DFT results

Compound	Symmetry	System	Theory	Remark	Cell volume per atom [Å^3/atom]	measured
rhombohedral CaCNBi	R3m	-	revPBE	doubtful: it relaxed to a cell whose proportions differ from the given one's by over 8%	32.4	-
rhombohedral ordered GaTe0.5Se0.5	R3m	-	PET-OMAD-S+D3(BJ) (machine-learned potential)	-	25.4	-
Li2NaBi	Fm-3m	-	GGA-PBE	-	21.4	-
orthorhombic PbSe	Cmcm	+2.4% [100] uniaxial strain	GFN1-xTB (tight binding)	doubtful: it relaxed to a cell whose proportions differ from the given one's by over 8%	26.1	unstrained PbSe (Fm-3m): volume = 28.71 Å³/atom (diffraction)
orthorhombic TaWSi2	Pmmm	under 3 GPa pressure	r²SCAN	-	14.7	-
orthorhombic SnGeSi2O8	Imm2	ε_biax = +2% in the (001) plane	SevenNet-l3i5 (machine-learned potential)	-	9.8	-
orthorhombic Zn5S2SeTe2	C222	-	LDA	-	22.6	-
orthorhombic Ag2NiGeO4	Pmm2	ε_biax = +2% in the (001) plane	PET-OMat-S (machine-learned potential)	doubtful: it relaxed to a cell whose proportions differ from the given one's by over 8%	12.1	-
monoclinic MgZn2O3	C2/m	ε_biax = +1.5% in the (001) plane	GGA-PBEsol	-	9.8	-
orthorhombic Ni10Zn3Si3	Amm2	ε_biax = +0.75% in the (010) plane	MACE-MPA-0 (machine-learned potential)	-	11.4	-
monoclinic Bi2AuCuS4	Pm	ε_biax = +0.75% in the (001) plane	MACE-MPA-0 (machine-learned potential)	-	23.6	-
CaCoGeO4	Pnma	-	PBE+U	-	13.3	-
tetragonal LiBiCr4O8	I-4m2	+1.2% [100] uniaxial strain	SevenNet-l3i5 (machine-learned potential)	-	11.9	-
monoclinic In4P3Cl3	Cm	-	LDA	-	24.2	-
theta-TaN	P-6m2	-	optB86b-vdW	-	10.8	volume = 10.78 Å³/atom (diffraction)
L21 VFe2Al	-	ε_biax = +2% in the (110) plane	SevenNet-l3i5 (machine-learned potential)	-	11.8	-
CaZnAsI	P3m1	-	PBE+D3(BJ)	-	31.3	-
cinnabar HgTe	-	-	rVV10	-	32.7	HgTe (F-43m): volume = 33.50 Å³/atom (diffraction)
Ag2CdPb	Fm-3m	-	PET-OMat-S (machine-learned potential)	-	22.2	-
monoclinic ordered ZnSe0.5Te0.5	Cm	-	GGA-PBEsol	-	25.1	-
C15 CaAl2	Fd-3m	at 2 GPa	GGA-PBEsol	-	20.3	CaAl2 (Fd-3m) at ambient pressure: volume = 21.49 Å³/atom (diffraction)
NbCl5	Immm	-	PBE+D3(BJ)	-	25.2	NbCl5 (C2/m): volume = 26.79 Å³/atom (diffraction)
SbB5P6	Amm2	-	PBE+D3(BJ)	-	16.2	-
zinc-blende GaAs	F-43m	-	PBE+D3	-	23.7	volume = 22.59 Å³/atom (diffraction)
trigonal TaBSi2	P3m1	-	r²SCAN	-	13.7	-
Cs3Bi2Br9	P-3m1	+3% uniaxial strain along [1-100]	GGA-PBEsol	-	38.5	unstrained Cs3Bi2Br9 (P-3m1): volume = 38.79 Å³/atom (diffraction)
Fe4Co3Pd	Im-3m	-	EAM (force field)	-	11.8	-
NbWSi4	C2/m	+1.5% biaxial strain in the (100) plane	GGA-PBE	-	14.6	-
monoclinic Ca2FeSbO6	P21/m	under 4.5 GPa pressure	SevenNet-l3i5 (machine-learned potential)	not the ground state	11.8	-
monoclinic ordered Ge0.5Si0.5O2	P21/c	+1% [010] uniaxial strain	rigid-ion Morse (force field)	-	8.9	-
cubic perovskite CsCaF3	Pm-3m	+1% biaxial strain in the (001) plane	LDA	-	17.7	-
tetragonal NaAgSc2Te2Se2	P4/mmm	-	r²SCAN	-	24.0	-